1. paraelectric SbSI (space group Pnma): r2SCAN+rVV10 net moment 0.0 μB per atom
2. Zr<sub>5</sub>S<sub>2</sub> (space group C2/c, monoclinic): r2SCAN meta-GGA volume 20 Å³ per atom
3. Ti<sub>18</sub>BC<sub>15</sub> (space group C2/m, monoclinic): r2SCAN meta-GGA net moment 0.0 μB per atom
4. In<sub>31</sub>GeN<sub>32</sub> (space group Pm-3m, cubic): r2SCAN meta-GGA shear modulus 107 GPa, Young's modulus 270 GPa
5. melilite-type Ba<sub>2</sub>ZnGe<sub>2</sub>O<sub>7</sub>: HSE06 hybrid DFT calculated band gap 5.1 eV
6. HgZn<sub>2</sub>S<sub>3</sub> (space group Fdd2, orthorhombic): r2SCAN+rVV10 net moment 0.0 μB per atom
7. BeSnAsP (space group Cc, monoclinic), point defect Ge<sub>As</sub>: the study of a defect (r2SCAN, against HSE06's band edges) defect's formation energy in mid-gap, under the growth that favours it 0.92 eV
8. Ru<sub>63</sub>Sb (space group Fmm2, orthorhombic): r2SCAN meta-GGA volume 14 Å³ per atom
9. Ca<sub>2</sub>HfO<sub>4</sub> (space group Pbca, orthorhombic): r2SCAN+rVV10 energy of formation -3.5 eV per atom
10. PrB<sub>2</sub>O<sub>4</sub>Cl (space group P-1, triclinic): HSE06 hybrid DFT volume 13 Å³ per atom [expt.: volume 13.12 Å³/atom (diffraction)]
11. Nd<sub>3</sub>Si<sub>2</sub>S<sub>8</sub>Br (space group C2/c, monoclinic): HSE06 hybrid DFT volume 24 Å³ per atom [expt.: volume 22.97 Å³/atom (diffraction)]
12. ZrPdAl (space group Amm2, orthorhombic): r2SCAN meta-GGA volume 17 Å³ per atom
13. LiPt7 (space group Fm-3m), compare: mixture: RPBE volume in RPBE 15.42 Å³ per atom, formation energy in RPBE -0.252 eV per atom [expt.: volume 14.41 Å³/atom (diffraction)]
14. Ba<sub>2</sub>AgZn<sub>3</sub>(102) slab (space group Fmmm, orthorhombic): r2SCAN meta-GGA work function 2.5 eV
15. alpha-LiAlO2 (space group R-3m): HSE06 hybrid DFT calculated least direct gap 8.62 eV
16. Ag7Al3 (space group Pmmn): r2SCAN meta-GGA density 8.40 g/cm³, energy above competing phases 17 meV/atom, cohesive energy 3.13 eV/atom, states at Fermi level 0.27 per eV per atom